Q: What does DFT (PBE) give for orthorhombic C2N2NbV3 in Pmm2, no. 25?
A: The calculated band gap is 0.0 eV.

Q: What does HSE06@PBE give for Li2TaNbO6 in R-3 (+2.4% uniaxial strain along [1-100])?
A: The calculated band gap is 4.7 eV.

Q: What does WC give for hexagonal S4V3 in P63/m, no. 176 (uniaxial strain ∥ [11-20]: -0.8%)?
A: The calculated band gap is 0.0 eV.

Q: What does GW (G₀W₀@PBEsol) give for monoclinic Al2GaN6Sc3 in Cm, no. 8?
A: The calculated band gap is 3.9 eV.

Q: What does PBE0@PBE give for MgSiSb2 in I-42d?
A: The calculated band gap is 2.0 eV.

Task: estimate the DFT (PBEsol) result for trigonal Al2GaIn3N6 in P3m1, no. 156.
Answer: calculated band gap 0.6 eV

Task: estimate the GFN1-xTB (tight binding) result for a two-dimensional crystal of AgI.
Answer: calculated band gap 3.7 eV

Q: What does GLLB-SC give for Ga7BN8 in Pm?
A: The calculated band gap is 3.6 eV.

Task: estimate the LDA+U result for tetragonal N2SrTi in P4/nmm, no. 129 (at 20 GPa).
Answer: calculated band gap 1.1 eV
Measurements on N2SrTi (P4/nmm) at ambient pressure find a band gap of 1.63 eV (polycrystal, optical absorption edge).

Task: estimate the DFT (PBE) result for monoclinic PtTe4V in P2/m, no. 10 (at 2 GPa).
Answer: calculated band gap 0.0 eV

Task: estimate the WC result for tetragonal As2Ga4NP in P-42m, no. 111.
Answer: calculated band gap 0.0 eV

Task: estimate the DFT (PBE) result for hexagonal Al2Cs3Ge3Nb in P-62m, no. 189.
Answer: calculated band gap 0.0 eV

Task: estimate the optB88-vdW result for orthorhombic O6Sn5Zn in Pmm2, no. 25.
Answer: calculated band gap 0.3 eV

Task: estimate the DFT (PBE) result for t-HfO2 (biaxially strained by +1.5% in the (110) plane).
Answer: calculated band gap 4.7 eV
As measured, unstrained HfO2 (phase not stated) has a band gap of 5.68 eV.

Task: estimate the GLLB-SC result for 3C-SiC in F-43m (+3.6% uniaxial strain along [110], other dimensions held).
Answer: calculated band gap 2.2 eV
In experiments on unstrained SiC (3C, F-43m), the band gap is 2.4 eV (indirect, low temperature).

Q: What does HSE06 hybrid DFT give for spinel In2MnO4?
A: The calculated band gap is 2.2 eV.

Task: estimate the DFT-LDA result for monoclinic GeMg3O4 in Cm, no. 8 (biaxially strained by +3% in the (010) plane).
Answer: calculated band gap 1.8 eV

Q: What does mBJ give for SrSnO3 in P4/mbm (-2.25% biaxial strain in the (001) plane)?
A: The calculated band gap is 3.3 eV.
In the lab, unstrained SrSnO3 (orthorhombic perovskite, Pnma) shows a band gap of 4.27 eV (indirect).

Q: What does HSE06 hybrid DFT give for rhombohedral O3SrTi in R3m, no. 160?
A: The calculated band gap is 3.4 eV.
In the lab, O3SrTi (cubic perovskite, Pm-3m) shows a band gap of 3.25 eV.

Task: estimate the HSE06 hybrid DFT result for hexagonal AgAsCa in P63/mmc, no. 194.
Answer: calculated band gap 0.4 eV

Q: What does HSE06@PBE give for trigonal ordered In0.5Al0.5N in P3m1, no. 156 (biaxially strained by -2% in the (11-20) plane)?
A: The calculated band gap is 2.1 eV.
When In0.5Al0.5N (alloy, wurtzite, P63mc) is measured, the optical gap is 2.56 eV (film, sputtered on sapphire, degenerate n-type 10^20-10^21 cm-3, Burstein-Moss shifted).

Q: What does PW91 give for Zn2SSe in P3m1?
A: The calculated band gap is 1.4 eV.

Task: estimate the GW (G₀W₀@PBE) result for demicheleite-(Cl) (BiSCl) in Pnma (-4.5% uniaxial strain along [010]).
Answer: calculated band gap 2.6 eV
Experiment gives unstrained BiSCl (Pnma) a band gap of 1.89 eV (experimental value quoted from Springer Materials).

Q: What does DFT (PBE) give for monoclinic GaMg10Tl in C2, no. 5 (biaxially strained by -3% in the (001) plane)?
A: The calculated band gap is 0.0 eV.